compound	space group	system	method	remark	result	expt.
O6 Se1 Te1	#148	-1.2% uniaxial strain along [0001]	evGW0@r2SCAN	-	computed direct gap E$_{g}$,dir 3.170 eV	-
Cu6 S4 Se4 Sn1 W1	#44	+2.4% biaxial strain in the (010) plane, other dimensions held	TM	-	computed direct gap E$_{g}$,dir 0.396 eV	-
C1 Si7	#121	-	HSE	-	computed direct gap E$_{g}$,dir 0.982 eV	-
Al3 As1 P1 Sb1	#8	-	HSE	-	computed direct gap E$_{g}$,dir 1.498 eV	-
Bi5 O12 Sb1 W1	#1	-	GGA-PBEsol	-	computed direct gap E$_{g}$,dir 2.310 eV	-
loellingite FeAs$_{2}$	-	-	HSEsol	doubtful: the k-points may have missed a band edge, or a crossing of bands	computed direct gap E$_{g}$,dir 1.696 eV	-
SbNbO4	Cmc21	-1.6% biaxial strain in the (001) plane	HSE	-	computed direct gap E$_{g}$,dir 3.575 eV; elastic strain energy 5.100 meV per atom; average of the two in-plane principal stresses (tension taken as positive) -3.683 GPa	unstrained SbNbO4 (Pna21): band gap 3.1 eV (powder)
Sc4In3N7	R3m	-3% uniaxial strain along [0001]	DD-r2SCANH	-	computed direct gap E$_{g}$,dir 2.670 eV	-
Al2 O5 Sr1 Zn1	#5	-	DD-PBE0	-	computed direct gap E$_{g}$,dir 5.917 eV	-
BaGaH5	P21	-	evGW0@r2SCAN	-	computed direct gap E$_{g}$,dir 5.641 eV	-
ordered K$_{2}$Si$_{0.5}$Ge$_{0.5}$Sb$_{2}$	#23	on the lattice of K4SiGeAs4	ωB97X	-	computed direct gap E$_{g}$,dir 4.831 eV	-
Mg1 O3 Zn2	#156	at 15 GPa	GLLB-SC	-	computed direct gap E$_{g}$,dir 3.371 eV	Mg1 O3 Zn2 (alloy, P63mc): band gap 3.99 eV (film, optical transmission)
Ba2 Cl1 O3 Sc1	#129	-	M06	-	computed direct gap E$_{g}$,dir 5.841 eV	-
rutile SnO$_{2}$	-	+1.5% shear strain between [100] and [001]	vdW-DF-C09	-	computed direct gap E$_{g}$,dir 0.240 eV	unstrained SnO2 (P42/mnm): band gap 3.6 eV (bulk)
Ca1 Mg1 Si1	#62	-	revPBE0	-	computed direct gap E$_{g}$,dir 0.974 eV	band gap 0.26 eV (photoemission)
Au1 Cs1 Pb1 Te2	#67	-	sX-LDA	-	computed direct gap E$_{g}$,dir 0.990 eV	-
Mg4Zn4S7Se	P3m1	-	r2SCAN-L	-	computed direct gap E$_{g}$,dir 2.359 eV	-
Li3 Sb1 Se4	#121	on the lattice of Li3SbS4	HSE	-	computed direct gap E$_{g}$,dir 2.548 eV	-
O3 Sn2	#12	+2% biaxial strain in the (001) plane	r2SCAN+rVV10	-	computed direct gap E$_{g}$,dir 2.352 eV	-
Na4BaAs2	R-3m	-	evGW@r2SCAN	-	computed direct gap E$_{g}$,dir 1.328 eV	-
As1 Cl2 F1	#8	at 1.5 GPa	DD-RSH-CAM	-	computed direct gap E$_{g}$,dir 5.812 eV	-
InAl4Sb5	Cm	-	HSE	-	computed direct gap E$_{g}$,dir 1.804 eV; direction-averaged hole mass m$_{h}$ (harmonic mean) 0.180 m0; shear modulus (VRH average) 30.75 GPa; E$_{Hill}$ 77.45 GPa; Poisson's ratio (Voigt–Reuss–Hill average) 0.259; estimated Vickers hardness (empirical correlation) 4.643 GPa	-
Ca1 Hg1 I2	#166	+4.5% biaxial strain in the (11-20) plane, other dimensions held	TASK	-	computed direct gap E$_{g}$,dir 5.156 eV	-
Au1 Be2 Ga1 Se4	#121	-	HSE	-	computed direct gap E$_{g}$,dir 2.123 eV	-